DFT results

Crystal, Symmetry, Method, Remark, Result, experiment
ScPo (scandium polonide), "P63/mmc, hexagonal", PET-MAD-S 1.6 (machine-learned potential), -, frequency of the lowest Γ-point optical mode (negative values denote imaginary frequencies) 68.27 cm-1, -
TiRh4ZnCdAl, P4mm, EV93, -, density of states within about 0.4 eV of the Fermi energy 0.280 states/eV per atom, -
MoPtGa, Cmmm, r2SCAN+SOC, -, density of states within about 0.2 eV of the Fermi energy 0.542 states/eV per atom, -
BaAg4Se3, "Cmcm, orthorhombic", r2SCAN meta-GGA, -, heat of formation -0.70 eV/atom, -
Y2Al3Si2, "C2/m, monoclinic", DFT-LDA, doubtful: it includes the strain energy of another functional's geometry, heat of formation -0.61 eV/atom, -
WTiS2Se2, P-6m2, r2SCAN+D3(BJ), -, heat of formation -1.02 eV/atom, -
Mg4NiPtS8, "C2/m, monoclinic", r2SCAN meta-GGA, -, unit-cell parameter a 12.68 Å; b 7.110 Å; unit-cell edge length c 7.297 Å; theoretical density 3.721 g/cc; average nearest-neighbor distance 2.372 Å; lattice angle β of the conventional cell 124.5 deg, -
pyrite-type silicon diphosphide, "Pa-3, cubic", r2SCAN meta-GGA, -, theoretical density 3.196 g/cc; average nearest-neighbor distance 2.232 Å; unit-cell parameter a 5.720 Å; mean distance between the silicon site and the 6 closest atoms 2.406 Å, a = 5.691 Å (diffraction)